Simulation summary

Compound	Space group	Case	expt.	Theory	Remark	Result
MgGe3O7	C2, No. 5	-	-	DFT (r2SCAN)	-	direction-averaged hole mass mh (harmonic mean) 3.944 m₀
ScSr2TaO6	Pmm2, No. 25	-	-	hybrid DFT (HSE06)	-	calculated Eg (direct) 3.032 eV
PtAuHg2Ge2	R-3m	-	-	RPBE	-	density of states N(E) averaged over approximately EF ± 0.2 eV 0.424 states/eV per atom
TiCo2Al	P4/mmm	+3% biaxial strain in the (110) plane	-	DFT (r2SCAN)	-	calculated band-gap energy 0.0 eV
TaNbV2O10	Pm, No. 6	+1% axial strain in the [010] direction	-	DFT (PBE)	-	effective mass of electrons 2.43 m₀
Ga2AlSb3	I-4m2, No. 119	-3% isotropic strain within the (001) plane	-	GW (G0W0@PBE)	-	calculated band-gap energy 1.1 eV
GeSn6C	Pm, No. 6	-	-	MACE-MPA-0 (machine-learned potential)	-	volume per atom 29 A^3/atom
InGa2Al5N8	P-42m, No. 111	-	-	PET-OMat-S (machine-learned potential)	-	incompressibility 175 GPa
TiNbCo4	F-43m, No. 216	-	-	DFT (PBEsol)	-	formation enthalpy -0.3 eV/atom
Hf2ZrNbO8	Pmm2, No. 25	-	-	SevenNet-0 (machine-learned potential)	-	volume per atom 11 A^3/atom
ordered WS1.5Se0.5	-	nanosheet, +1.5% uniaxial strain along the shortest lattice vector	-	GFN1-xTB (tight binding)	-	E_strain 2.244 meV atom⁻¹; σ2D (uniaxial, tensile positive) 1.562 N/m
Zr2As3PS12	Pm, No. 6	-	-	r2SCAN+rVV10	doubtful: it includes the strain energy of another functional's geometry	formation enthalpy -0.7 eV/atom
CsCl-type CoSi	-	fixed CoAl cell	unstrained CoSi (P213): highest zone-centre phonon = 420 cm⁻¹ (single crystal, infrared reflectivity)	PET-OMat-S (machine-learned potential)	without LO-TO splitting	ω_max(Γ) 213 1/cm
Cd3SeTe2	Imm2	-1.5% biaxial strain in the (010) plane	-	r2SCAN+rVV10	-	effective mass of electrons 0.09 m₀
ordered HgCl0.5I0.5	I4mm, No. 107	+3% axial strain along [110] at fixed cross-section	-	r2SCAN+D3(BJ)	-	calculated band-gap energy 2.1 eV
zinc-blende GaAs	-	-	volume = 22.59 Å³/atom (diffraction)	PET-OMAD-S (machine-learned potential)	-	volume per atom 23 A^3/atom